Pd3Bi2Te2 [C2/m, No. 12] / G₀W₀@r2SCAN / excited-electron lifetime at 2 eV from one-shot GW 7.2 fs / electron inelastic mean free path λ at 2 eV in the G0W0 approximation 2.9 nm / electron inelastic mean free path λ at 5 eV in the G0W0 approximation 1.89 nm / hot-hole lifetime at 2 eV (G0W0) 9.7 fs / hole IMFP at 2 eV (G0W0) 2.0 nm
Co3In2S2 [R-3m] / r²SCAN / net magnetic moment μ 0.0 μB per atom
Ca2Ag5 [Ibam, No. 72] / r²SCAN / average volume per atom 22 A^3/atom
Na5YO4 [Pbca, No. 61], temperature: 300 / Boltzmann equation in PET-MAD, on a structure that the potential relaxed and DFT didn't / off-diagonal fraction κ_OD/κ_L at room temperature (phonon Boltzmann transport, MLFF) 23.17 % / four-phonon scattering rate normalized to the total rate for heat-carrying phonons at room temperature (BTE with MLP force constants) 4.8 % / phonon MFP at 50% of cumulative κ_L at room temperature from the Boltzmann transport equation with an MLIP 30.7 nm / aa component of the lattice thermal conductivity tensor at room temperature (phonon Boltzmann equation, ML interatomic potential) 2.49 W/m-K / lattice thermal conductivity along the b axis at room temperature from the Boltzmann transport equation with a machine-learning potential 2.66 W/m-K / c-axis κ_lat at room temperature from Boltzmann transport with a machine-learned force field 2.57 W/m-K
stannite CuZn2GaSe4 / r²SCAN / κ_L along a at room temperature (BTE, r2SCAN) 9.21 W/m-K / κ_L along b at room temperature (r2SCAN, phonon BTE) 9.21 W/m-K / phonon thermal conductivity along the c axis at room temperature from r2SCAN Boltzmann transport calculations 10.00 W/m-K / mean free path above which phonons carry half of the heat at room temperature (Boltzmann transport, r²SCAN) 147.3 nm / average LTC at room temperature excluding isotope scattering, from r2SCAN Boltzmann transport calculations 9.64 W/m-K / proportion of heat-carrying phonon scattering due to four-phonon interactions in an r2SCAN BTE calculation at room temperature 13.4 %
LaBO3 [Pnma, No. 62] / r²SCAN / largest eigenvalue of κ_lat (r2SCAN, phonon BTE, T = 300 K) 4.15 W/m-K
spinel MgCr2O4 / r²SCAN / formation energy -2.6 eV atom⁻¹; vs measured: formation enthalpy -1784 kJ/mol (298.15 K, assessed experimental thermochemistry)
In4SnS8 [R3m, No. 160] / derived from AMSET without the carriers' screening of phonons (r2SCAN's bands fitted to HSE06's, with spin-orbit coupling), and from the phonons' Boltzmann equation (r2SCAN+rVV10) / peak p-type ZT at 600 K with the lattice thermal conductivity scaled from 300 K 0.246